Within r²SCAN, SrYScO4 in P4122 is found to have an average volume per atom of 15 Å^3/atom.

Within r²SCAN+rVV10, wurtzite SiC is found to have an average volume per atom of 10 Å^3/atom. Measurements on it find a volume of 10.34 Å³/atom (diffraction).

Within r²SCAN, ordered PdGa$_{0.5}$Al$_{0.5}$ in No. 4 is found to have an average volume per atom of 15 Å^3/atom.

ScCuGe2 in P4/nmm was studied in r²SCAN, where its average volume per atom equals 17 Å^3/atom.

Within r²SCAN, ScTiN$_2$ in No. 166 is found to have an average volume per atom of 10 Å^3/atom.

DyNi₂Ge₂ in I4/mmm, #139 was studied in r²SCAN, where its average volume per atom equals 16 Å^3/atom.

Within r²SCAN, RhCu$_2$Be$_2$ in No. 65 is found to have an average volume per atom of 10 Å^3/atom.

ZnHfS$_3$ in No. 62 was studied in r²SCAN, where its average volume per atom equals 23 Å^3/atom.

Within r²SCAN, AlB in No. 166 is found to have an average volume per atom of 11 Å^3/atom.

CsCu$_5$Se$_3$ in No. 51 was studied in r²SCAN, where its average volume per atom equals 21 Å^3/atom. In the lab, CsCu5Se3 (Pmma) shows a volume of 20.49 Å³/atom (300 K, diffraction).

Within r²SCAN, Li$_9$Rh$_{11}$Ga$_{24}$ in No. 12 is found to have an average volume per atom of 14 Å^3/atom.

HfSeS in No. 10 was studied in r²SCAN+rVV10, where its average volume per atom equals 31 Å^3/atom.

Within r²SCAN, Y$_3$Sc$_4$Ni$_2$ in No. 189 is found to have an average volume per atom of 23 Å^3/atom.

NaAgSc2O4 in P-3m1 was studied in HSE, where its average volume per atom equals 13 Å^3/atom.

BaCa$_2$Au$_3$ in No. 63 was studied in GGA-PBE, where its average volume per atom equals 29 Å^3/atom.

TiNH in F-43m was studied in r²SCAN+rVV10, where its average volume per atom equals 8 Å^3/atom.